rev-vdW-DF2 gives WMoSe2Te2 [P-6m2] (+1.2% biaxial strain in the (0001) plane) (remark: without LO-TO splitting) a maximum zone-center phonon frequency (no LO-TO splitting) of 325 cm^-1.
PBE+D3(BJ) gives WMoSe4 [P-6m2] (+1% biaxial strain in the (0001) plane) (remark: without LO-TO splitting) a maximum zone-center phonon frequency (no LO-TO splitting) of 346 cm^-1.
PBE gives tetragonal ordered CdS$_{0.5}$Te$_{0.5}$ [P-4m2, tetragonal] ((110)-plane biaxial strain: +1%) (remark: without LO-TO splitting) a maximum zone-center phonon frequency (no LO-TO splitting) of 217 cm^-1.
PBEsol gives monoclinic Li$_5$TaO$_5$ [C2/m, monoclinic] (remark: without LO-TO splitting) a maximum zone-center phonon frequency (no LO-TO splitting) of 741 cm^-1.
PET-OMat-S (machine-learned potential) predicts that cubic NiCo$_2$Te$_4$ [Fd-3m, cubic] (remark: without LO-TO splitting) has a maximum zone-center phonon frequency (no LO-TO splitting) of 234 cm^-1.
PET-OMAD-S (machine-learned potential) predicts that CdZnSeTe [P3m1] (remark: without LO-TO splitting) has a maximum zone-center phonon frequency (no LO-TO splitting) of 183 cm^-1.
PET-OMat-S (machine-learned potential) predicts that HfNb2TiC4 [R3m] (remark: without LO-TO splitting) has a maximum zone-center phonon frequency (no LO-TO splitting) of 674 cm^-1.
r²SCAN predicts that NiO [Fm-3m] (remark: doubtful; without LO-TO splitting) has a maximum zone-center phonon frequency (no LO-TO splitting) of 404 cm^-1. Experiment gives it a highest zone-centre phonon of 399 cm⁻¹ (at room temperature, by infrared reflectivity, on a single crystal).
Stillinger-Weber (force field) predicts that trigonal ordered Cd$_{0.5}$Hg$_{0.5}$S$_{0.5}$Se$_{0.5}$ [P3m1, trigonal] (remark: without LO-TO splitting) has a maximum zone-center phonon frequency (no LO-TO splitting) of 344 cm^-1.
PET-OMat-S+D3(BJ) (machine-learned potential) predicts that orthorhombic ScB$_7$N$_8$ [Cmm2, orthorhombic] (remark: without LO-TO splitting) has a maximum zone-center phonon frequency (no LO-TO splitting) of 1549 cm^-1.
MACE-MPA-0 (machine-learned potential) predicts that trigonal SnCO$_4$ [P321, trigonal] (remark: without LO-TO splitting) has a maximum zone-center phonon frequency (no LO-TO splitting) of 1136 cm^-1.
SevenNet-l3i5 (machine-learned potential) predicts that TaNb2CO2 [Cm] (remark: without LO-TO splitting) has a maximum zone-center phonon frequency (no LO-TO splitting) of 662 cm^-1.
PBEsol gives trigonal InScO$_3$ [P3m1, trigonal] (using the LuScO$_3$ cell parameters) (remark: without LO-TO splitting) a maximum zone-center phonon frequency (no LO-TO splitting) of 512 cm^-1.
rev-vdW-DF2 predicts that CdCl2-type nickel(II) chloride (remark: without LO-TO splitting) has a maximum zone-center phonon frequency (no LO-TO splitting) of 261 cm^-1.
PBEsol gives orthorhombic ordered AlP$_{0.25}$As$_{0.5}$Sb$_{0.25}$ [Pmm2, orthorhombic] (+1.6% [100] uniaxial strain) (remark: without LO-TO splitting) a maximum zone-center phonon frequency (no LO-TO splitting) of 411 cm^-1.
MACE-MPA-0 (machine-learned potential) predicts that monoclinic ordered Sn$_{0.5}$Si$_{0.5}$O$_2$ [P2, monoclinic] (remark: without LO-TO splitting) has a maximum zone-center phonon frequency (no LO-TO splitting) of 1008 cm^-1.